DFT (PBEsol) gives Mo2Si5C7 in #160 (+1% (0001) biaxial strain) a mean atomic volume of 11 Å³ per atom.
PET-OMAD-S (machine-learned potential) gives Ca4Au2PbBi in #166 a mean atomic volume of 26 Å³ per atom.
DFT (PBEsol) predicts that Mg2STe in R3m has a mean atomic volume of 28 Å³ per atom.
DFT (PBEsol) gives MnFeCo6 in #123 (at a pressure of 6 GPa) a mean atomic volume of 10 Å³ per atom.
PET-OMat-S (machine-learned potential) predicts that Zn4S3Se in #156 (uniaxial [11-20] strain of -2%) has a mean atomic volume of 21 Å³ per atom.
WC gives GeSiO4 in Cmmm a mean atomic volume of 9 Å³ per atom.
When unstrained BaTiO3 (P4mm) is measured, the volume is 12.86 Å³/atom (diffraction). DFT (PBE) predicts that tetragonal BaTiO3 in P4mm (-0.5% uniaxial strain along [001]) has a mean atomic volume of 13 Å³ per atom.
MACE-MPA-0 (machine-learned potential) gives HfTaNbC3 in #156 (uniaxial [0001] strain of -2%) a mean atomic volume of 12 Å³ per atom.
When InSb (F-43m) is measured, the volume is 33.85 Å³/atom (diffraction). RPBE gives wurtzite indium antimonide in #186 a mean atomic volume of 38 Å³ per atom.
MACE-MPA-0 (machine-learned potential) predicts that Tl3AsO3 in #160 has a mean atomic volume of 25 Å³ per atom.
GFN1-xTB (tight binding) gives Ge15Si in #156 (+1.2% (0001) biaxial strain) a mean atomic volume of 25 Å³ per atom.
As measured, SiC (F-43m) has a volume of 10.35 Å³/atom (diffraction). PBE+D3 predicts that zincblende silicon carbide has a mean atomic volume of 10 Å³ per atom.
PET-OMat-S (machine-learned potential) predicts that BaSrF4 in Pmn21 has a mean atomic volume of 17 Å³ per atom.
PBE+D3(BJ) gives AlBN2 in #187 a mean atomic volume of 12 Å³ per atom.
DFT-LDA predicts that Ag2Cu3Se4 in #215 (-0.8% (001) biaxial strain) has a mean atomic volume of 21 Å³ per atom.
vdW-DF-cx predicts that Ta3Zn in #25 has a mean atomic volume of 17 Å³ per atom.
PET-OMat-S (machine-learned potential) predicts that InAl2N3 in #156 (-3% (0001) biaxial strain) has a mean atomic volume of 12 Å³ per atom.
Experimentally, MoAs2 (C2) has a volume of 16.77 Å³/atom (diffraction). PET-OMat-S (machine-learned potential) predicts that MoAs2 in C2/m has a mean atomic volume of 17 Å³ per atom.
DFT (PBE) gives ScAlP2 in R3m a mean atomic volume of 23 Å³ per atom.
DFT (PBEsol) predicts that SnSiO4 in #150 has a mean atomic volume of 20 Å³ per atom.
Experimentally, NaOH (P21/m) has a volume of 10.98 Å³/atom (diffraction). r2SCAN meta-GGA predicts that α-sodium hydroxide in #63 has a mean atomic volume of 10 Å³ per atom.
As measured, unstrained WO3 (P21/c) has a volume of 13.24 Å³/atom (diffraction). DFT (PBE) predicts that monoclinic tungsten trioxide in #14 (+1.5% (001) biaxial strain) has a mean atomic volume of 14 Å³ per atom.
DFT (PBEsol) predicts that ThSn in Pm-3m has a mean atomic volume of 28 Å³ per atom.
DFT (PBE) predicts that In4SbAs3 in #156 (+1.6% (0001) biaxial strain) has a mean atomic volume of 32 Å³ per atom.